[r²SCAN + transition-state theory with r²SCAN vibrations] OsSi (space group Pm-3m), Os self-interstitial (remark: this method missed its lab check on diffusion in compounds; a lower path may exist; uses lower magnetic states in which it wasn't relaxed): log10(D_defect / cm² s⁻¹) at 300 °C = -9.0
[HSE06 hybrid DFT] oxygen-vacancy–sulfur complex near the amorphous SiO2/amorphous InGaZnO4 interface (model no. 2), d_int = 0.5 Å (in a-InGaZnO4, from interface #2) (remark: one site in one model; the defect moves or rebonds away from this site; a lower structure may be missing; not checked against measurements): passivation reaction energy (negative if exothermic) exchanging atoms with orthorhombic S8 (Fermi level at mid-gap of amorphous InGaZnO4) = 2.19 eV, ΔE for passivation by H2S with H2 released, negative if exothermic, E_F at mid-gap of a-InGaZnO4 = 2.61 eV
[a collision-limit estimate on ωB97M-V//PBE0-D3(BJ)] the gas-phase reaction Fe(CO)4(N2) → Fe(CO)3(N2) + CO (remark: not checked against measurements; unsure, as CCSD(T) disagrees; a ground state's spin is unsure): log10 of the upper limit to the high-pressure-limit rate constant (s⁻¹) at 200 °C = 8.1, log10 of the upper limit to the high-pressure-limit rate constant (s⁻¹) at 300 °C = 10.2, log10 of the upper limit to the high-pressure-limit rate constant (s⁻¹) at 400 °C = 11.6
[r2SCAN meta-GGA] Lu3Ru2Ge3 (space group Cmcm), axes a < b < c: lattice constant a = 4.202 Å, b lattice parameter = 10.576 Å, cell parameter along the c axis = 13.638 Å; vs measured: a = 4.205, b = 10.561, c = 13.639 Å (single crystal, single-crystal X-ray diffraction, on the paper's own axes)
[ωB97X-D3(BJ)] gaseous MeSO3H, name: methanesulfonic acid: net Hirshfeld charge on the CH3 fragment = 0.11 e, Hirshfeld charge on S = 0.52 e, net Hirshfeld charge on the OH fragment = 0.00 e, Hirshfeld charge on each O atom that bears no H = -0.33 e
[r²SCAN + Landauer transport] asymmetric 43-degree grain boundary with boundary planes (-5 -3 4) and (0 -1 3) in theta-phase CuAl2 (remark: this method missed its lab check on pure metals' clean boundaries): Sharvin-corrected specific resistance = 0.851 fΩ m², mean electron reflectivity seen from the (-5 -3 4) grain = 43.4 %, mean electron reflectivity seen from the (0 -1 3) grain = 49.2 %, Landauer conductance per unit cross-sectional area = 0.5445 ×10¹⁵ S/m²
[r2SCAN meta-GGA] Ni impurity in the Σ19 (116)[1-10] symmetric tilt boundary of bcc molybdenum, 1.63 solutes per nm² of boundary (remark: this method missed its lab check): strongest-binding-site segregation energy, relative to the most stable site in bulk Mo (negative if bound) = -1.76 eV
[RPA@PBEsol//r²SCAN+rVV10] AlCl3 adsorbed on α-cristobalite SiO2(101) with 4.9 Si-CH3 per nm², coverage 0.61 per nm², intact (remark: not checked against measurements; counts from the monomer, though the vapour can be largely dimers): adsorption energy, defined as E(adsorbate/surface) − E(surface) − E(free adsorbate) = -0.58 eV
[RPBE//rev-vdW-DF2] CH3C(O)CHCHC(CC)CC on Ru(10-11) (remark: the same calculation in rev-vdW-DF2 missed its lab check): energy of formation from CH4(g), H2O(g) and H2(g) = 12.43 eV
[HSE06-D3(BJ)//r²SCAN+rVV10] AlN(0001), with NH2 on three in four of the top Al atoms and NH3 on the rest, etch step *Al + *NH2 + HF(g) + H2O(g) → *Al-F + H2O(g) + NH3(g) (HF turning NH2 into NH3, with H2O as the proton's relay), 1.00 nm² cell (remark: not checked against measurements; includes a rearrangement after desorption; the polar slab has an unscreened field): overall E_a (max. rise from any state to a later one, incl. desorption) = 1.61 eV
[LAK on r²SCAN geometries] amorphous In-Ga-Zn-O (In:Ga:Zn = 5:1:6), O atom (bonded to 3 In at 2.05 to 2.14 Å), undefected host, quenched structure no. 2 (remark: such values missed their lab check; a learned potential made the glass): C_Q(¹⁷O) = 3.19 MHz
[r²SCAN + a Boltzmann size-effect model] YNi2Si2 (space group I4/mmm), single-crystalline, (101) top surface, I ∥ [010], specularity parameter p = 0 at all surfaces (remark: not checked against measurements; its bulk resistivity comes from a calculation that missed its lab check): resistivity at 295 K for a film thickness of 5 nm = 35.2 μΩ·cm, resistivity at 295 K for a film thickness of 10 nm = 27.9 μΩ·cm, resistivity at 295 K for a film thickness of 20 nm = 24.2 μΩ·cm
[r2SCAN meta-GGA] amorphous In-Ga-Zn-O (In:Ga:Zn = 1:4:1), O atom (bonded to 1 In and 3 Ga; to 1 In and 2 Ga without the defect; 2.75 Å from the defect) at interstitial H (charge -1; as a hydroxyl; nearest metals Ga at 2.4 Å, Ga at 2.4 Å, Ga at 2.5 Å, In at 2.7 Å and In at 2.9 Å) (remark: not checked against measurements; a learned potential made the glass; metals trap two of the electrons, and in HSE06 such forms are almost never as stable as charge +1; includes a lasting rearrangement of the glass; without the cell's charged background, about 0.2 eV higher per unit of positive charge; with the core hole its sign may differ): ΔE_B(O 1s, initial state) with respect to the pristine-film O average = -0.14 eV, change in the atom's initial-state O 1s binding energy on introducing the defect = 0.34 eV
[ωB97M-V//r²SCAN+rVV10] fluorinated α-Al2O3(0001), θ(F) = 15.3 nm⁻², reaction Al* + F* + Ga(NMe2)3(g) → Al(NMe2)* + GaF(NMe2)2(g) at a top Al atom (originally bonded to 3 O and 3 F), lateral cell area of 1.37 nm² (remark: not checked against measurements): energy of reaction for ligand uptake = 1.17 eV
[rev-vdW-DF2] CH adsorbate layer on the mixed Mo–N termination of β-Mo2N(001), simulation cell of 1.08 nm² in the surface plane (remark: the surface itself rearranges): work function for an areal density of 13.0 adsorbates per nm² = 3.77 eV, mean atoms-in-molecules (Bader) net charge per adsorbate at 13.0 per square nanometre = -0.44 e
[r2SCAN meta-GGA] Si dangling bond (Si₂O back-bonds) near the interface of SiO2 with Si0.75Ge0.25(001) strained to the Si lattice, 0.7 Å into the Si0.75Ge0.25 from interface 2, total charge +1, reaction: Si-H → bare Si + H in a nearby bond (remark: one path at one site in one model; only H's modes are counted; the same calculation in HSE06 missed its lab check): vibrational zero-point term in the forward activation barrier for ¹H = -0.075 eV, zero-point vibrational energy (ZPVE) correction to the forward barrier height, deuterium case = -0.053 eV, zero-point vibrational energy correction to the reverse activation barrier, ordinary hydrogen (¹H) = -0.046 eV, zero-point energy correction to the reverse barrier for deuterium = -0.032 eV, ZPE(final state) − ZPE(initial state), H isotope = -0.029 eV, ΔZPE of reaction for D = -0.021 eV
[r²SCAN+rVV10] (0001) face of beta-Si3N4 carrying 6.0 NH2 sites and 6.0 NH sites per nm², band of the scissor of NH2 bonded to Si (one mode per cell) at the reacting site before the step N-H* + SiH2I2 → N-SiH2I* + HI, lateral cell size 1.5 nm² (remark: such values missed their lab check in r2SCAN+rVV10): wave number (harmonic) = 1528 1/cm, harmonic frequency ω of the deuterated analog (D for H) = 1146 1/cm
[transition-state theory on ωB97M-V//r²SCAN+rVV10] m-ZrO2(-111), clean surface, ligand transfer O* + Hacnac → O-H* + acnac* (acnac = 4-iminopent-2-en-2-olate), which hands acnac to a top Zr atom (originally bonded to 6 O), lateral cell area of 1.33 nm² (remark: not checked against measurements; the barrier may be largely the molecule's release from another site): log10 of the first-order rate constant in s⁻¹ for reaction of the adsorbed reactant at 150 °C = 8.4, log10 of the first-order rate constant in s⁻¹ for reaction of the adsorbed reactant at 250 °C = 9.2, log10 of the first-order rate constant in s⁻¹ for reaction of the adsorbed reactant at 350 °C = 9.8
[ωB97M-V/SMD//B3LYP-D4 with 12 explicit outer waters] aqueous reaction of [Cu(C3H4N2)(H2O)3]⁺ with C3H4N2 to form [Cu(C3H4N2)2]⁺ and 3 H2O, ligand, in any protonation state: pyrazole (remark: this method missed its lab check; the method's mean absolute error on like measurements is 1.8 log units): log10 of the association constant at 25 °C = 1.0, standard Gibbs free energy change for the reaction at 25 °C = -5.9 kJ/mol
[HSE06 hybrid DFT] pseudomorphic Ge on Si(001), Si atom (bonded to 2 Si at 2.35 Å and 2 Ge at 2.38 Å; 0.7 Å into the Si from the interface) in a stack (remark: one small model of the interface): net charge on Si from ground-state IAO population analysis = 0.04 e
[LAK on r²SCAN geometries] InGaZnO4 in the amorphous state, O atom (bonded to 2 In and 1 Zn; 3.03 Å from the defect) at an O vacancy holding one H (charge +1; as H on metal; the missing O was bonded to 1 In, 1 Ga and 1 Zn; nearest metals In at 1.9 Å, Ga at 2.3 Å, Zn at 2.4 Å, In at 2.8 Å and In at 3.4 Å) (remark: such values missed their lab check; a learned potential made the glass): C_Q(¹⁷O) = 4.81 MHz
[ωB97M-V//ωB97X-D3(BJ)] gas-phase elimination of atomic fluorine from BH2F⁺ yielding BH2⁺ (remark: not checked against measurements): 0 K dissociation energy = 3.64 eV
[LAK on r²SCAN geometries] indium zinc oxide (amorphous, 1 In per 1 Zn), O atom (neighbours Zn at 1.99 Å (which has 4 O), Zn at 2.01 Å (4 O), Zn at 2.02 Å (3 O), In at 2.16 Å (6 O); 2.89 Å from the defect) at an O vacancy (charge +1; the missing O was bonded to 1 In and 2 Zn; nearest metals Zn at 1.7 Å, Zn at 1.9 Å, In at 2.4 Å, In at 3.4 Å and Zn at 3.6 Å) (remark: not checked against measurements; a learned potential made the glass; it may ionize in a larger cell; this form is never the stable one in HSE06): ¹⁷O isotropic hfcc = -31.5 MHz, smallest-magnitude principal value of the ¹⁷O hyperfine tensor = -25.1 MHz, ¹⁷O hyperfine coupling A_yy (intermediate-magnitude principal value) = -25.3 MHz, largest-magnitude ¹⁷O A-tensor principal component = -44.1 MHz
[PBEsol on r²SCAN+rVV10 geometries] rutile TiO2, (101) film at +3% biaxial strain, space group P1, the ideal rutile cell's axes (remark: this method missed its lab check): clamped-ion permittivity ε_∞,a = 6.67, ε_∞ (E ∥ b) = 6.75, optical permittivity ε_∞ along c = 8.55
[RPBE ΔSCF on r²SCAN+rVV10 geometries] bare W(110), Al atom (in AlCl; bonded to Cl, and to 4 W of the surface) of reacted AlCl3 (split into AlCl (on W) and 2 × Cl (on W)), coverage 0.88 per nm² (remark: not checked against measurements; other products may be lower): Al 2p3/2 binding energy shift relative to Al bonded to 3 Cl in gas-phase AlCl3, with the work function of the adsorbate-free surface added = -5.19 eV
[ωB97M-V//ωB97X-D3(BJ)] gas-phase dissociation InMe3(CO) → InMe2(CO) + CH3 (remark: not checked against measurements): bond dissociation energy at 0 K = 2.79 eV
[DD-RSH-CAM] wurtzite InN, Ru interstitial defect (remark: an unsure finite-size correction; a lower state may be missing; this method missed its lab check on levels): ZPL (h⁺ capture at q = +2) = 0.41 eV, Franck–Condon relaxation energy on hole trapping by the +2 charge state = 0.56 eV, average phonon energy ⟨ħω⟩ for hole trapping at a defect of charge +2 = 42 meV, classical nonradiative hole-trapping barrier (defect charge +2 before capture) = 0.01 eV
[r2SCAN meta-GGA] diamond cubic Si (space group Fd-3m), complex formed by the Si self-interstitial and Au at a substitutional site, charge state -1 (remark: such values missed their lab check; one k-point can split like atoms by about 0.3 eV; the frozen core may make Si's shifts 10 to 20% too large): Si 2p XPS binding energy shift from the pristine host (initial-state approximation, one atom 1.2 Å away from the defect center) = 0.00 eV, initial-state Si 2p BE shift vs. the perfect crystal (avg. of 3 atoms, 2.3 Å from defect center) = -0.19 eV, initial-state Si 2p BE shift vs. the perfect crystal (avg. of 3 atoms, 3.3 Å from defect center) = -0.13 eV, Si 2p XPS binding energy shift from the pristine host (initial-state approximation, one atom 3.5 Å away from the defect center) = -0.88 eV, initial-state Si 2p core-level binding energy shift relative to the pristine crystal, averaged over 2 atoms at 3.9 Å from the defect center (lower value of 2 inequivalent site types at that distance) = -0.21 eV, initial-state ΔE_B(Si 2p) w.r.t. perfect crystal (avg. of 3 atoms at r = 3.9 Å from defect center, higher-valued of 2 site types at this r) = -0.11 eV
[LAK on r²SCAN geometries] indium zinc oxide (amorphous, 1 In per 3 Zn), In atom (bonded to 5 O; to 6 O without the defect; 2.91 Å from the defect) at interstitial H (charge +1; as a hydroxyl; nearest metals Zn at 2.3 Å, In at 2.5 Å, Zn at 2.7 Å, Zn at 2.7 Å and Zn at 2.8 Å) (remark: such values missed their lab check, which had only other elements; a learned potential made the glass; includes a lasting rearrangement of the glass): ¹¹⁵In quadrupolar coupling constant C_Q = 281 MHz
[PBE0-D3(BJ)//ωB97X-D3(BJ)] gas-phase reaction of Mo(CO)5 with HCl giving the oxidative-addition product MoHCl(CO)5 (remark: the same calculation in ωB97M-V missed its lab check on transition metals' reaction enthalpies): reaction enthalpy ΔH_r (298 K) = -61.2 kJ/mol
[CCSD(T)//ωB97X-D3(BJ)] the gas-phase dissociative electron attachment e⁻ + GeH3(NEtMe) → GeH2(NEtMe)⁻ + H (remark: not checked against measurements): 0 K thermochemical threshold energy = 1.83 eV
[scalar-relativistic r²SCAN] neutral Ag atom interacting with a neutral In atom in vacuum, most stable electronic state found within the spin-unrestricted approach: mean-square total spin ⟨S²⟩ at a distance of 0.8 Å = 2.01, mean-square total spin ⟨S²⟩ at a distance of 0.9 Å = 2.01, mean-square total spin ⟨S²⟩ at a distance of 1 Å = 2.01, mean-square total spin ⟨S²⟩ at a distance of 1.1 Å = 2.02, mean-square total spin ⟨S²⟩ at a distance of 1.2 Å = 2.03, mean-square total spin ⟨S²⟩ at a distance of 1.3 Å = 2.04